Q: What does PBE+D3(BJ) give for Sr2NI (R-3m)?
A: The volume is 26.6 Å³ per atom.
In experiments on it, the volume is 26.69 Å³/atom (150 K, diffraction).

Task: estimate the PET-OMat-S (machine-learned potential) result for tetragonal Na2HgO2 (I4/mmm).
Answer: volume 16.1 Å³ per atom
Experimentally, Na2HgO2 (I4/mmm) has a volume of 15.58 Å³/atom (diffraction).

Q: What does DFT-PBEsol give for monoclinic MgMnZnN3 (Cc) (+2.4% (100) biaxial strain)?
A: The net moment is 0.33 μB per atom.

Task: estimate the DFT-PBEsol result for orthorhombic Pb2ZrSnO6 (Pmm2) (+2.4% (010) biaxial strain).
Answer: longest distance from Zr to its first shell of neighbours 2.317 Å and strain normal to the (010) plane -1.456 %

Q: What does HSE06@PBE give for rhombohedral ordered AlP0.5As0.5 (R3m) (+1.5% [11-20] uniaxial strain)?
A: The theoretical band gap is 2.00 eV.

Task: estimate the Stillinger-Weber (force field) result for trigonal ordered Cd0.5Zn0.5Te (P3m1).
Answer: volume 31.0 Å³ per atom

Q: What does r2SCAN+D3(BJ) give for orthorhombic CuBiOCl2 (Cmcm)?
A: The density is 6.394 g/cm³, the mean distance to the nearest neighbour is 2.330 Å, the lattice constant a is 3.561 Å, the lattice constant b is 12.19 Å, the lattice constant c is 8.603 Å and the mean distance from the O site to its 2 nearest neighbours is 2.181 Å.

Q: What does PET-OMat-S (machine-learned potential) give for orthorhombic RuCoNiGe6 (Imm2) (remark: without LO-TO splitting)?
A: The top optical phonon is 227 cm⁻¹.

Task: estimate the PBE+U result for rhombohedral MnCu4Ni3O8 (R-3m).
Answer: lattice constant a 6.033 Å and lattice constant c 14.81 Å

Q: What does PBEsol0 give for trigonal ordered InSe0.5S0.5 (P3m1) (P3m1 site ordering, fraction of unlike pairs = 33%) (remark: doubtful: it includes the strain energy of another functional's geometry)?
A: The energy relative to the P-6m2 order with 33% unlike pairs is -0.049 meV/atom.

Task: estimate the revTPSS result for TaWRe2P4 (Amm2) (remark: doubtful: it includes the strain energy of another functional's geometry).
Answer: energy of formation -0.40 eV per atom

Task: estimate the PET-MAD-S 1.6 (machine-learned potential) result for rhombohedral B5N3As2 (R3m).
Answer: volume 8.8 Å³ per atom

Q: What does MACE-MPA-0 (machine-learned potential) give for monoclinic ordered NbAs0.125P0.875 (C2) (+1% [100] uniaxial strain)?
A: The energy relative to the unstrained cell is 1.612 meV/atom and the uniaxial stress, positive in tension is 3.249 GPa.

Task: estimate the DFT-PBE result for magnesium oxide (MgO).
Answer: mean electron mass 0.35 electron masses

Q: What does DFT (LDA) give for tetragonal Fe2PtNi (I4/mmm)?
A: The theoretical band gap is 0.00 eV.

Task: estimate the HSE06@PBE result for alpha-lead(II) oxide (P4/nmm).
Answer: theoretical smallest direct gap 3.232 eV
Experiment gives it a smallest direct gap of 2.84 eV (300 K, optical absorption).